Simulation summary

alpha-Ta2C (space group P-3m1) was studied in vdW-DF-C09, where its volume per atom equals 13.7 Å3/atom. Measurements on Ta2C (P-3m1) find a volume of 13.77 Å³/atom (293 K, diffraction).
SnMoS3Te (space group P3m1) (at 4 GPa) was studied in r²SCAN+rVV10, where its volume per atom equals 20.6 Å3/atom.